tetragonal LaW2SiGeC in P4mm, #99
functional: HSE06
atomic volume: 16 Å3/atom

triclinic Ca2ScWS3O3 in P1, #1
functional: PBEsol
formation energy: -2.1 eV atom⁻¹

orthorhombic IrAgCu2Al4 intermetallic in Cmm2, #35
functional: PBEsol
bulk resistivity at room temperature: 28 μΩ·cm

triclinic Zn2Cd2SSe2Te in P1, #1
functional: r2SCAN
harmonic average of the effective mass of holes over crystal directions: 0.279 m0
G_VRH: 21.35 GPa
isotropic Young's modulus in the Voigt–Reuss–Hill (VRH) scheme: 56.86 GPa
highest Gamma-point phonon wavenumber of the calculated cell: 285.5 cm-1
ΔH_mix relative to Zn4SSe2Te (I-4) and Cd4SSe2Te (I-4): 4.096 meV atom⁻¹
isotropic Poisson ratio (VRH): 0.332

KH in R3m
functional: AFQMC
atomisation energy per atom: 1.844 eV atom⁻¹
expt.: KH (Fm-3m): cohesive energy = 1.89 eV per atom

orthorhombic beryllium zinc sulfide (BeZnS2) in Pmc2_1, #26
functional: LDA
calculated minimum direct band gap: 3.078 eV

orthorhombic magnesium molybdenum arsenide (Mg3MoAs4) in Pmn2_1, #31
functional: PBEsol+DMFT
calculated energy band gap: 0.6 eV

tetragonal magnesium copper phosphide (MgCu4P2) in P4_2/mnm, #136
functional: PBEsol
lowest ω_opt(Γ) (< 0 if imaginary): 80.90 cm-1

rhombohedral BaAuZnIn intermetallic in R3m, #160
functional: PET-OMAD-S (machine-learned potential)
atomic volume: 27 Å3/atom

tetragonal Ca2Sc2Si2O in I4/mmm, #139
functional: SevenNet-l3i5 (machine-learned potential)
atomic volume: 20 Å3/atom

hexagonal TiPtAl intermetallic in P6_3/mmc, #194
functional: PBEsol
remark: without LO-TO splitting
highest Γ-point phonon frequency: 343 cm-1

YScIn2N4 in P4/mmm, +3.6% biaxial strain in the (001) plane
functional: r2SCAN
unit cell dimension a: 4.852 Å
c: 4.593 Å
density ρ: 6.442 g/cc
average nearest-neighbour interatomic distance: 2.297 Å
shortest center-to-vertex distance in the Y coordination polyhedron: 2.297 Å
maximum first-shell bond length around yttrium: 2.426 Å

tetragonal Ag2CuSbS4 in I-4, #82
functional: PBEsol
lowest ω_opt(Γ) (< 0 if imaginary): 28.18 cm-1
average lattice thermal conductivity at 300 K: 0.806 W m-1 K-1
κ_lat ⊥ c at 300 K: 0.838 W m-1 K-1
κL,c(300 K): 0.743 W m-1 K-1
directionally averaged lattice thermal conductivity at 300 K without isotope scattering: 0.807 W m-1 K-1

monoclinic GaAlNP in Cc, #9
functional: mBJ
average electron effective mass: 0.39 m0

tetragonal TiAg intermetallic in P4/mmm, #123
functional: r2SCAN+D3(BJ)-ATM
atomic volume: 17 Å3/atom
expt.: volume = 17.17 Å³/atom (diffraction)

orthorhombic lanthanum molybdenum nitride (LaMoN3) in Cmcm, #63
functional: r2SCAN
average electron effective mass: 1.16 m0

monoclinic Cd2Zn4SOTe4 in C2, #5
functional: HSE06
calculated minimum direct band gap: 0.981 eV

orthorhombic WNbSiN in Pmm2, #25
functional: PET-MAD-S 1.6 (machine-learned potential)
lowest ω_opt(Γ) (< 0 if imaginary): 162.3 cm-1

ZnSiN2 in R3m, at 5 GPa
functional: PBE0
calculated energy band gap: 2.9 eV

cubic zinc silicide (Zn2Si) in Fm-3m, #225
functional: PET-MAD-S 1.6 (machine-learned potential)
lowest ω_opt(Γ) (< 0 if imaginary): 128.7 cm-1

Ti4GaSiC2 in P-6m2
functional: rSCAN
density of electronic states g(E) within roughly 0.2 eV on either side of the Fermi level: 0.347 states/eV per atom

hexagonal tungsten(IV) selenide (WSe2) in P6_3mc, #186
functional: rVV10
formation energy: -0.5 eV atom⁻¹
expt.: WSe2 (P63/mmc): formation enthalpy = -185.3 kJ/mol (298 K)

monoclinic palladium(II) selenite (PdSeO3) in P2_1/m, #11, -1.6% isotropic strain within the (001) plane
functional: HSE06
calculated minimum direct band gap: 3.091 eV

TiGe in Pnma, on the lattice of ZrGe
functional: r2SCAN
density of electronic states g(E) within roughly 0.2 eV on either side of the Fermi level: 0.444 states/eV per atom